- HfO2 in #137: HSE06@PBE theoretical direct band gap 6.578 eV; vs expt.: HfO2 (monoclinic, P21/c): smallest direct gap 5.61 eV (powder, 300 K, diffuse reflectance)
- ordered Sn0.5Ge0.5SSe in #6, 2D sheet, 2-layer: rev-vdW-DF2 theoretical direct band gap 0.280 eV
- Ga2SeS in P-3m1, sheet, 2 layers: HSE06@PBE theoretical direct band gap 2.679 eV
- 3R-WS2, 2D sheet, number of layers: 1: PBE theoretical direct band gap 1.980 eV; vs expt.: bulk WS2 (3R, R3m): smallest direct gap 2.06 eV (77 K, A exciton transition energy, exciton binding not added)
- RbSrCO3F in P-6m2: HSE06 theoretical direct band gap 5.970 eV
- MgCdS2 in R3m, (11-20) surface, 8.1 Å film: vdW-DF theoretical direct band gap 2.634 eV
- Si, (111) surface plane, H-passivated thin film, t = 15.7 Å: HSEsol theoretical direct band gap 2.353 eV; vs expt.: bulk Si (Fd-3m): smallest direct gap 3.37 eV (298 K)
- BiCdS2Br in #12, (110) surface plane, 7.8 Å thick: revPBE theoretical direct band gap 2.072 eV
- Y2O3 in #167, (0001) surface plane, 10.1 Å thick: PBEsol theoretical direct band gap 2.590 eV; vs expt.: bulk Y2O3 (Ia-3): band gap 5.5 eV
- ZnTl2GeSe4 in #121: HSE06@PBE theoretical direct band gap 0.725 eV
- ordered K0.5Na0.5H, film, in (110) orientation,, ~10 Å thick ({100} of the parent cubic lattice), outermost K replaced by Rb: HSE06@PBE theoretical direct band gap 3.485 eV
- Ba3GaN3, (0001) film, about 8 Å thick (on the ordered crystal's own axes), with Sc for the outermost Ga: PW91 theoretical direct band gap 0.716 eV
- monoclinic WZnSr2O6, (010) surface plane, 11.4 Å thick: PBEsol theoretical direct band gap 2.033 eV
- alpha-HgI2 in P42/nmc, sheet, 5 layers: HSE06@PBE theoretical direct band gap 2.176 eV; vs expt.: bulk HgI2 (P42/nmc): band gap 2.15 eV (298 K)
- ordered Ga0.75Al0.25P0.5As0.5 in #160, (11-20) surface plane, 7.9 Å thick: LDA theoretical direct band gap 1.482 eV
- ordered ZnS0.5Se0.5 in #156, (11-20) surface plane, 7.8 Å thick: PBE+D3 theoretical direct band gap 2.480 eV
- InScO3 in #148, (0001) surface plane, 9.5 Å thick: HSE06 theoretical direct band gap 4.694 eV
- PbTe in #225, (110) surface plane, 18.1 Å thick: HSE06 theoretical direct band gap 1.107 eV; vs expt.: bulk PbTe (rocksalt, Fm-3m): smallest direct gap 0.32 eV (300 K)
- SnZnS2 in #160, 2D sheet, 4-layer: rev-vdW-DF2 theoretical direct band gap 1.244 eV
- Sn2Pb3SeTe4 in #107, (100) surface plane, 4.5 Å thick: r2SCAN theoretical direct band gap 1.221 eV
- 3C-SiC, (110) surface plane, H-passivated thin film, t = 7.7 Å: HSE06@PBE theoretical direct band gap 3.163 eV; vs expt.: bulk SiC (cubic, F-43m): smallest direct gap 6.0 eV (300 K)
- Ga2InAs3 in #44: HSEsol theoretical direct band gap 0.773 eV
- ZnHgCdTe3 in #44: HSE06@PBE theoretical direct band gap 1.054 eV
- GaSb, film, in (10-10) orientation,, ca. 8 Å thick, outermost antimony exchanged for phosphorus: PBE theoretical direct band gap 0.750 eV